crystal & space group & system & experiment & theory & remark & result \\
\hline
AgBiF$_{4}$ & I4$_{1}$/amd & - & - & DFT (r2SCAN) & - & atomic volume 15.1 Å³ per atom \\
UIr$_{2}$ & P6$_{3}$/mmc & - & - & DFT (r2SCAN) & - & largest local moment 2.00 μB; J$_{s}$ 0.00 T; modulus of the electron spin polarization P(E$_{F}$) 0.00 %; energy change from FM to the most stable non-FM ordering -17 meV per magnetic atom \\
LaYIn$_{4}$ & Amm2 & - & - & DFT (r2SCAN) & - & mass per unit volume 6.98 g/cm³; signed distance to the hull of all other phases (positive above) 55 meV atom⁻¹; cohesive energy 3.52 eV/atom; Fermi-level density of states 0.47 per eV per atom \\
(11$\bar{2}$)-oriented V$_{2}$O$_{5}$ surface & P2$_{1}$/c & - & - & DFT (r2SCAN) & - & surface formation energy 0.31 J/m^2 \\
Li2YMn2Zr2N6H & Cm & - & - & DFT (r2SCAN) & - & largest local moment 3.51 μB; J$_{s}$ 0.00 T; energy change from FM to the most stable non-FM ordering -309 meV per magnetic atom \\
zincblende GaAs & - & - & formation enthalpy -17 kcal/mol (298 K) & r2SCANh & - & heat of formation -0.48 eV/atom \\
NaBaFe3O6 & Ia-3 & (100) surface & - & r2SCAN+U & - & surface formation energy 1.02 J/m^2 \\
CuInXeBr$_{4}$ & R3c & - & - & r2SCAN+rVV10 & - & heat of formation -0.65 eV/atom \\
Pd$_{3}$InSi$_{4}$ & C2/m & - & - & DFT (r2SCAN) & - & net spin moment 0.00 μB/atom \\
(11$\bar{2}$0)-oriented MoFe$_{3}$Al$_{6}$Si$_{2}$ surface & R$\bar{3}$m & - & - & DFT (r2SCAN) & - & surface formation energy 1.68 J/m^2 \\
K$_{2}$Nb$_{3}$SbO$_{11}$ & C2/c & - & - & DFT (r2SCAN) & - & atomic volume 12.4 Å³ per atom \\
Mg$_{5}$As$_{2}$Te$_{2}$ & P$\bar{3}$m1 & - & - & r2SCAN+rVV10 & - & heat of formation -0.81 eV/atom \\
alpha-V$_{4}$As$_{3}$ & - & - & - & DFT (r2SCAN) & - & mass per unit volume 6.62 g/cm³; signed distance to the hull of all other phases (positive above) 23 meV atom⁻¹; cohesive energy 4.51 eV/atom; Fermi-level density of states 0.51 per eV per atom \\
NaLaAlMoO$_{6}$ & P4/nmm & - & - & hybrid DFT (HSE06) & - & net spin moment 0.00 μB/atom \\
Zr$_{2}$Cr$_{3}$Si$_{5}$ & P$\bar{4}$m2 & - & - & DFT (r2SCAN) & - & atomic volume 15.1 Å³ per atom \\
Tl$_{2}$Sb$_{2}$S & R$\bar{3}$m & - & - & r2SCAN+rVV10 & - & computed electronic band gap 0.00 eV \\
BaZnAl$_{2}$S$_{5}$ & Pna2$_{1}$ & - & - & DFT (r2SCAN) & - & mass per unit volume 3.19 g/cm³; cohesive energy 4.33 eV/atom \\
orthorhombic ZnSiN$_{2}$ & Pna2$_{1}$ & - & - & DFT (r2SCAN) & - & heat of formation -0.97 eV/atom \\
Th$_{2}$TiWN$_{6}$ & Fm$\bar{3}$m & - & - & hybrid DFT (HSE06) & - & computed electronic band gap 0.46 eV \\
BiPt3O4 & Pm-3n & - & - & DFT (r2SCAN) & - & atomic volume 13.1 Å³ per atom \\
DyZr$_{3}$N$_{2}$ & Imm2 & - & - & DFT (r2SCAN) & - & mass per unit volume 7.40 g/cm³; signed distance to the hull of all other phases (positive above) 74 meV atom⁻¹; Fermi-level density of states 0.47 per eV per atom \\
CoBr2 & Pna21 & - & CoBr2 (P-3m1): band gap 3.0 eV (film, 1 layer, scanning tunnelling spectroscopy) & hybrid DFT (HSE06) & - & computed electronic band gap 3.84 eV \\
K$_{2}$Pd$_{3}$Ge & R$\bar{3}$m & - & - & DFT (r2SCAN) & - & heat of formation -0.24 eV/atom \\
AgZn$_{2}$FeTe$_{4}$ & I$\bar{4}$2m & - & - & r2SCAN+rVV10 & - & heat of formation -0.25 eV/atom \\
CaTi$_{5}$Ag & P6/mmm & - & - & DFT (r2SCAN) & - & atomic volume 19.8 Å³ per atom \\
LuTe$_{2}$ & C2/m & - & - & G0W0 from r2SCAN & - & min. E$_{g}$^dir (G0W0, r2SCAN start) 1.74 eV; G₀W₀/r²SCAN gap difference E$_{g}$(direct) − E$_{g}$(fundamental) 0.07 eV \\
(001)-oriented NaBaTaReO$_{6}$ surface & P4$_{2}$/mmc & - & - & DFT (r2SCAN) & may be polar & surface formation energy 1.29 J/m^2 \\
MgZn$_{2}$GaN$_{3}$ & Cm & - & - & DFT (r2SCAN) & - & net spin moment 0.00 μB/atom \\
La$_{2}$FeSn$_{4}$ & Amm2 & - & - & DFT (r2SCAN) & - & net spin moment 0.00 μB/atom \\
ordered Sc$_{0.2}$In$_{0.8}$N & Pm & - & - & DFT (r2SCAN) & - & net spin moment 0.00 μB/atom \\
Te$_{2}$SO$_{3}$ & P2$_{1}$ & - & - & r2SCAN+rVV10 & - & heat of formation -0.85 eV/atom \\
BiCrGeO$_{5}$ & P2$_{1}$/c & - & - & r2SCAN+U+rVV10 & - & heat of formation -1.92 eV/atom \\